First-principles data

crystal  symmetry  experiment  method  remark  result
tetragonal ADA (ammonium dihydrogen arsenate)  -  refractive index = 1.577 (tetragonal, at 589 nm, in the basal plane)  r²SCAN+D3  of the electrons alone, at long wavelengths  refractive index n 1.58; linear birefringence 0.0902
Ba₂In₂Se₅  #61  volume = 30.57 Å³/atom (diffraction)  AM05  -  average volume per atom 31 A^3/atom
MgO (magnesium oxide)  -  formation enthalpy = -143.84 kcal/mol (periclase)  PBE+D3  -  ΔH_f -2.8 eV atom⁻¹
Tl2SeO4  Pnma  -  MS2  it relaxed far from the starting structure  bulk modulus K 28 GPa
titanite-type CaSi2O5  C2/c  volume = 10.00 Å³/atom (diffraction)  AM05  -  average volume per atom 10 A^3/atom
tetragonal BiOBr  P4/nmm  formation enthalpy = -297 kJ/mol  r²SCAN, corrected for spin-orbit coupling  -  ΔH_f -1.1 eV atom⁻¹
C15 NbCo2  Fd-3m  formation enthalpy = -13.7 kcal/mol (298 K)  r²SCAN  -  ΔH_f -0.1 eV atom⁻¹
LiYF₄ (yttrium lithium fluoride)  #88  -  r²SCAN  the highest of several in any direction  LO phonon frequency at Γ 587 cm^-1